Computed values

Q: What does HSE06 give for YAB (YAl3B4O12) (at 4 GPa)?
A: The volume is 8.8 Å³ per atom.
Measurements on YAl3B4O12 (R32) at ambient pressure find a volume of 9.03 Å³/atom (diffraction).

Q: What does MEAM (force field) give for Mn5NiCo6 [Cmmm] (remark: without LO-TO splitting)?
A: The ω_max(Γ) is 276 cm⁻¹.

Q: What does HSE06 give for Mg3ZnAl2P2N8 [P1]?
A: The theoretical minimum vertical band gap is 4.597 eV.

Task: estimate the HSE06 result for rhombohedral BiAlO3 [R3c].
Answer: volume 11.1 Å³ per atom

Q: What does PBEsol give for scheelite-type BaMoO4 [I41/a] (-3% biaxial strain in the (001) plane)?
A: The strain-induced change in total energy is 10.89 meV/atom and the mean in-plane stress σ∥ (positive = tensile) is -3.551 GPa.

Q: What does PET-OMat-S (machine-learned potential) give for YHfTi2N4 [P2/m] (remark: without LO-TO splitting)?
A: The ω_max(Γ) is 595 cm⁻¹.

Q: What does MS-PBEl give for CdGaBiTe [R3m]?
A: The formation energy is -0.19 eV per atom.

Q: What does rVV10 give for Cd2Pb4I11Br [Pm] (on the lattice of Sr2Pb4I11Br)?
A: The Hill shear modulus is 4.76 GPa, the VRH Young's modulus is 12.53 GPa and the Poisson's ratio (Voigt–Reuss–Hill average) is 0.317.

Q: What does HSE06 give for Hf3WCo2Ge3 [Amm2]?
A: The volume is 15.6 Å³ per atom.

Task: estimate the PET-MAD-S 1.6 (machine-learned potential) result for Ca3Re2O7 [I4/mmm].
Answer: bulk elastic modulus 171 GPa

Task: estimate the PBEsol result for palladium monotelluride (PdTe) [Fm-3m] (+1.5% biaxial strain in the (001) plane).
Answer: volume 21.3 Å³ per atom
In the lab, unstrained PdTe (P63/mmc) shows a volume of 21.17 Å³/atom (diffraction).

Q: What does SevenNet-l3i5 (machine-learned potential) give for Ta4NbC5 [I4/m]?
A: The volume is 11.3 Å³ per atom.